Simulation summary

AlGaIn₂O₄ in P3̄m1, no. 164; SevenNet-l3i5 (machine-learned potential) (remark: without LO-TO splitting); highest optical phonon frequency at Γ 641 1/cm
NaTl-type ZnLi; GGA-PBEsol (remark: without LO-TO splitting); highest optical phonon frequency at Γ 412 1/cm
Cd2MnS2Se in P3m1; SevenNet-l3i5 (machine-learned potential) (remark: not the ground state; without LO-TO splitting); highest optical phonon frequency at Γ 266 1/cm
monoclinic Ag$_8$YRb in C2/m; PET-OMAD-S (machine-learned potential) (remark: without LO-TO splitting); highest optical phonon frequency at Γ 171 1/cm
orthorhombic Ga$_4$PAs$_2$Sb in Pmm2; DFT-LDA (remark: without LO-TO splitting); highest optical phonon frequency at Γ 360 1/cm
trigonal PbSi$_2$CGe$_2$ in P3m1; PET-OMat-S (machine-learned potential) (remark: without LO-TO splitting); highest optical phonon frequency at Γ 669 1/cm
cubic SrHfO3 in Pm-3m, at 5 GPa; GGA-PBE (remark: without LO-TO splitting); highest optical phonon frequency at Γ 600 1/cm
orthorhombic Ga$_2$InAs$_3$ in Imm2, (010) plane strained biaxially by -0.5%; MACE-MPA-0 (machine-learned potential) (remark: without LO-TO splitting); highest optical phonon frequency at Γ 245 1/cm
tetragonal In$_3$As$_2$Sb in I-4m2; GGA-PBEsol (remark: without LO-TO splitting); highest optical phonon frequency at Γ 203 1/cm
SnZrS$_4$, 2D sheet, uniaxially strained in-plane by +2.4%, normal to a shortest lattice vector; PET-MAD-S 1.6 (machine-learned potential) (remark: without LO-TO splitting); highest optical phonon frequency at Γ 345 1/cm
ScTeCl, 2D sheet, strained +2% along both in-plane axes; PET-MAD-S 1.6 (machine-learned potential) (remark: without LO-TO splitting); highest optical phonon frequency at Γ 290 1/cm
rock-salt VC in Fm-3m, +1% biaxial strain in the (001) plane; PET-OMat-S (machine-learned potential) (remark: without LO-TO splitting); highest optical phonon frequency at Γ 571 1/cm
orthorhombic ZnHg$_2$CdTe$_4$ in Pmm2; MACE-MPA-0+D3(BJ) (machine-learned potential) (remark: without LO-TO splitting); highest optical phonon frequency at Γ 169 1/cm
hexagonal MoP; PET-OMat-S (machine-learned potential) (remark: without LO-TO splitting); highest optical phonon frequency at Γ 402 1/cm; vs experimental value: highest zone-centre phonon 409 cm⁻¹ (single crystal, Raman at room temperature)
cubic Ga$_4$C in P-43m; DFT-LDA (remark: without LO-TO splitting); highest optical phonon frequency at Γ 480 1/cm
monoclinic TiNbHf$_2$Si$_4$ in Pm; SevenNet-0 (machine-learned potential) (remark: without LO-TO splitting); highest optical phonon frequency at Γ 382 1/cm
monoclinic ZnHgPb$_6$Te$_8$ in P2/m; GFN1-xTB (tight binding) (remark: without LO-TO splitting); highest optical phonon frequency at Γ 170 1/cm
hexagonal ZrMg$_4$Sr in P-6m2; SevenNet-l3i5 (machine-learned potential) (remark: without LO-TO splitting); highest optical phonon frequency at Γ 317 1/cm
trigonal CdMgSSe in P3m1; GGA-PBE (remark: without LO-TO splitting); highest optical phonon frequency at Γ 292 1/cm
hexagonal Au$_2$Th in P6/mmm, at p = 1.5 GPa; GGA-PBEsol (remark: without LO-TO splitting); highest optical phonon frequency at Γ 149 1/cm
orthorhombic Pd$_3$CoSi$_8$ in Pmmm; MACE-MPA-0 (machine-learned potential) (remark: without LO-TO splitting); highest optical phonon frequency at Γ 333 1/cm
tetragonal GeSn$_2$ in I-4m2; GGA-PBE (remark: without LO-TO splitting); highest optical phonon frequency at Γ 204 1/cm
InSe, 2D sheet, strained +2% along both in-plane axes; PET-OMat-S (machine-learned potential) (remark: without LO-TO splitting); highest optical phonon frequency at Γ 207 1/cm
SnSi3 in P3m1, +3.6% uniaxial strain along [1-100], other dimensions held; PET-MAD-S 1.6 (machine-learned potential) (remark: without LO-TO splitting); highest optical phonon frequency at Γ 456 1/cm
AlScO$_3$, 2D sheet; PET-OMat-S (machine-learned potential) (remark: without LO-TO splitting); highest optical phonon frequency at Γ 819 1/cm
orthorhombic AgAuNi$_2$ in Pmm2; EAM (force field) (remark: without LO-TO splitting); highest optical phonon frequency at Γ 223 1/cm
AuCuIn4 in I422; MACE-MPA-0 (machine-learned potential) (remark: without LO-TO splitting); highest optical phonon frequency at Γ 163 1/cm
rhombohedral MoSeTe in R3m, shear strain of +4.5% between the [1-100] and [11-20] directions; vdW-DF2 (remark: without LO-TO splitting); highest optical phonon frequency at Γ 279 1/cm
CdZnTe2 in R3m; PET-OMat-S (machine-learned potential) (remark: without LO-TO splitting); highest optical phonon frequency at Γ 164 1/cm
monoclinic AuPtSi$_2$ in P2$_1$/m; SevenNet-l3i5 (machine-learned potential) (remark: without LO-TO splitting); highest optical phonon frequency at Γ 377 1/cm
cubic PtIrMo$_6$ in Pm-3; GGA-PBE (remark: without LO-TO splitting); highest optical phonon frequency at Γ 258 1/cm
cubic PtGe in F-43m; GGA-PBE (remark: without LO-TO splitting); highest optical phonon frequency at Γ 220 1/cm